With revPBE+SOC, we obtain for CrRe (space group Pm-3m) (at 16 GPa) a density of states within about 0.2 eV of the Fermi level of 1.084 states/eV per atom and a mean Fermi velocity of 4.677 10⁵ m/s.
With AM05, we obtain for Pb2InNbO6 (space group Amm2) an electron effective mass of 0.85 electron masses.
Calculations on HfTa2Fe (space group P4/mmm) with PET-OMat-S (machine-learned potential) yield a shear modulus (Hill average) of 51.82 GPa, a Young's modulus (Hill average) of 140.4 GPa, an elastic constant C11 of 264.1 GPa, an elastic constant C12 of 122.9 GPa, an elastic constant C13 of 128.1 GPa and an elastic constant C33 of 186.5 GPa.
Calculations on a sheet of Hf2SSe2Te with HSEsol (remark: doubtful: the step to a band edge, which was taken from another method's bands, may not hold here) yield an electron affinity of 4.96 eV.
Calculations on PtRh4Al5 (space group P4/m) with BLYP (remark: doubtful: it includes the strain energy of another functional's geometry) yield a formation energy of -0.98 eV per atom.
Calculations on Y6GaAlN8 (space group P3m1) with PBEsol yield an electron effective mass of 0.38 electron masses.
With PBEsol, we obtain for TiRu (space group P4/nmm) a density of 8.513 g/cm³, a mean distance to the nearest neighbour of 2.519 Å, a lattice constant a of 3.091 Å, a lattice constant c of 6.083 Å and a mean distance from the Ru site to its 9 nearest neighbours of 2.719 Å.
With PBE0, we obtain for Sr3GeSe4 (space group Pm-3m) a calculated smallest direct gap of 2.245 eV.
Calculations on Pb6C5Ge (space group P31m) with r2SCAN yield a volume of 20.5 Å³ per atom.
Calculations on LuNbP2I2 (space group Pm) (+4.5% biaxial strain in the (100) plane, other dimensions held) with HSE06@PBE yield a calculated band gap of 1.78 eV.
Calculations on lanthanum scandium oxide (space group C2/m) (-1.5% biaxial strain in the (100) plane, other dimensions held) with PBEsol yield a hole mass (harmonic mean over directions) of 1.578 m_e, an energy relative to the unstrained cell of 6.837 meV/atom and a mean in-plane stress, positive in tension of -4.587 GPa.
With MACE-MPA-0 (machine-learned potential), we obtain for magnesium metasilicate (space group C2/m) (-3% biaxial strain in the (100) plane) an energy relative to the unstrained cell of 17.60 meV/atom and a mean in-plane stress, positive in tension of -8.085 GPa.
Calculations on LaNiIn2 (space group Cmmm) (+0.75% shear strain between [001] and [100]) with PET-OMat-S (machine-learned potential) yield an energy relative to the unstrained cell of 0.124 meV/atom and a shear stress of 0.205 GPa.
Calculations on Ge2SSe (space group R-3m) with PBEsol yield a volume of 20.2 Å³ per atom.
With WC, we obtain for Al5P2As3 (space group Imm2) a calculated band gap of 1.33 eV.
With PBE, we obtain for ZrTiN2 (space group P4/mmm) (+1% uniaxial strain along [001], other dimensions held) a lowest optical phonon at the zone centre (negative if imaginary) of 216.0 cm⁻¹.
With PET-OMAD-S (machine-learned potential), we obtain for TaCu (space group P4/mmm) a formation energy of 0.09 eV per atom.
Calculations on AgCuSn2 (space group P-6m2) with PBEsol yield a formation energy of -0.03 eV per atom.
With PBE, we obtain for a sheet of diindium tritelluride (remark: doubtful) a hole mass (harmonic mean over directions) of 0.329 m_e.
Calculations on ZrCoH3 (space group Cmcm) (spins ferromagnetic) with r2SCAN (remark: doubtful) yield a formation energy of -0.44 eV per atom.
With PBE, we obtain for antifluorite rubidium sulphide (space group Fm-3m) (-1% biaxial strain in the (001) plane) a static dielectric constant of 6.3.
In the lab, ZnS (F-43m) shows a highest zone-centre phonon of 278 cm⁻¹ (at 16 K, by Raman scattering). Calculations on cubic zinc(II) sulfide with PET-MAD-S 1.6 (machine-learned potential) (remark: without LO-TO splitting) yield a highest zone-center phonon of 277 cm⁻¹.
Experiment gives GaAs (F-43m) a volume of 22.59 Å³/atom (diffraction). Calculations on rock-salt gallium(III) arsenide with PBEsol yield a volume of 18.8 Å³ per atom.
Calculations on CsMoH3 (space group Pm-3m) with PBEsol yield a lattice constant a of 4.105 Å.